Calculated properties

## WSe2, 2D sheet
DFT-PBE results
remark: without LO-TO splitting
maximum zone-center phonon frequency (no LO-TO splitting): 300 cm^-1

## Ga3AlO6 [Cm], -0.75% uniaxial strain along [001]
GFN1-xTB (tight binding) results
strain energy: 0.359 meV atom⁻¹
uniaxial tensile stress (negative in compression): -1.374 GPa

## alpha-MoTe2, +2% biaxial strain in the (0001) plane
DFT (LDA) results
mean atomic volume: 25.5 A^3/atom
experiment: unstrained MoTe2 (P63/mmc): volume 24.96 Å³/atom (diffraction)

## thiospinel CuTi2S4, -2% biaxial strain in the (001) plane
MACE-MPA-0 (machine-learned potential) results
mean atomic volume: 17.7 A^3/atom
experiment: unstrained CuTi2S4 (Fd-3m): volume 17.89 Å³/atom (293 K, diffraction)

## tetragonal Cu2PbSiSe4 [I-4, no. 82]
PET-OMat-S+D3(BJ) (machine-learned potential) results
elastic constant C11: 63.04 GPa
elastic constant C12: 45.22 GPa
elastic constant C13: 48.62 GPa
elastic constant C33: 72.55 GPa
elastic constant C44: -42.01 GPa

## monoclinic IrPt3Ge2Si2 [Pm, no. 6], +3% biaxial strain in the (001) plane
DFT-PBE results
mean atomic volume: 16.3 A^3/atom

## trigonal ordered Ge0.125Si0.875 [P3m1, no. 156]
WC results
calculated band gap E_g: 0.31 eV

## hexagonal Al2B2N2AsP [P-6m2, no. 187], +3.6% shear strain between [11-20] and [0001]
PBE+D3 results
strain energy: 0.428 meV atom⁻¹
shearing stress: 0.247 GPa

## InI, sheet, -0.8% biaxial strain in its plane
HSEsol results
VBM depth below vacuum: 5.05 eV

## trigonal ordered Ge0.5Si0.5P [P3m1, no. 156]
GW (G₀W₀@PBE) results
calculated band gap E_g: 1.53 eV

## WC-type MoN [P-6m2, no. 187]
rSCAN results
DOS near E_F (about ±0.2 eV): 0.521 states/eV per atom
mean Fermi velocity ⟨v_F⟩: 6.573 10⁵ m/s

## WZ InP
r2SCAN+D3(BJ) results
mean atomic volume: 25.4 A^3/atom
experiment: InP (F-43m): volume 25.41 Å³/atom (diffraction)